DFT results

Pt3ZrO (Pm-3m) by r2SCAN+rVV10 -> calculated VBM–CBM gap 0.00 eV
Ti3CoPt2Si3 (P3m1) by DFT-r2SCAN -> calculated VBM–CBM gap 0.00 eV
Mg4ZrAg5 (P4/mmm), +1% biaxial strain in the (110) plane by DFT-HSE06 -> calculated VBM–CBM gap 0.00 eV
β-InSe (P63/mmc), -1% biaxial strain in the (0001) plane by PBEsol0 -> calculated VBM–CBM gap 1.87 eV [experimental value: unstrained InSe (P63/mmc): band gap 1.34 eV (12 K, photoluminescence)]
Cr7Sn (I4/mmm) by PBEsol+DMFT -> calculated VBM–CBM gap 0.00 eV
Ag2Mo2O7 (P-1), +2% biaxial strain in the (100) plane by r2SCAN+rVV10 -> calculated VBM–CBM gap 1.78 eV [experimental value: unstrained Ag2Mo2O7 (P-1): band gap 2.63 eV (diffuse reflectance)]
ZnSc2Zr (P4/mmm) by DFT-PBEsol -> calculated VBM–CBM gap 0.00 eV
La4SiGeBr4 (P2/m), +1.2% shear strain between [100] and [010] by r2SCAN+D3(BJ) -> calculated VBM–CBM gap 0.54 eV
GeCSi6 (Cmm2) by DFT-r2SCAN -> calculated VBM–CBM gap 0.00 eV
Mg2STe (Cm) by DFT-HSE06 -> calculated VBM–CBM gap 2.31 eV
HfVMo2N4 (P3m1), +1% (0001) biaxial strain by DFT-PBEsol -> calculated VBM–CBM gap 0.00 eV
Ba2MgS2Br2 (I4/mmm), ε_biax = +3.6% in the (001) plane, all other strains zero by MS-PBEl -> calculated VBM–CBM gap 3.09 eV
Ba2Al3InO8 (P3), on the lattice of Ba2Al3GaO8 by HISS -> calculated VBM–CBM gap 5.49 eV
CrTi3C2N2 (P3m1), in the CrMo3C2N2 lattice by DFT-r2SCAN -> calculated VBM–CBM gap 0.00 eV
NaCrSe2 (P-3m1), at 4.5 GPa by optPBE-vdW -> calculated VBM–CBM gap 0.83 eV
Cd4AgAl3 (P4/mmm) by vdW-DF3-opt1 -> calculated VBM–CBM gap 0.00 eV
Ti3MoAl2 (P-3m1), -1.5% uniaxial deformation along [0001] by DFT-HSE06 -> calculated VBM–CBM gap 0.00 eV
Al6PSb5 (Pmmm), at 1.5 GPa by DFT-HSE06 -> calculated VBM–CBM gap 0.00 eV
WSO6 (Cmmm) by DFT-r2SCAN -> calculated VBM–CBM gap 1.32 eV
Ni3GeS2 (P63/mmc) by r2SCAN+D3(BJ) -> calculated VBM–CBM gap 0.00 eV
Pd3CuIn2 (P3m1) by optB88-vdW -> calculated VBM–CBM gap 0.00 eV
Hf5C4O (R-3m), -3% uniaxial deformation along [11-20], cell otherwise fixed by SOGGA -> calculated VBM–CBM gap 0.00 eV
Pd5Ag2Te (I4mm), +1.2% uniaxial deformation along [001] by mBEEF -> calculated VBM–CBM gap 0.00 eV
SiSb4S7 (P-3m1) by GW (G₀W₀@HSE06) -> calculated VBM–CBM gap 0.63 eV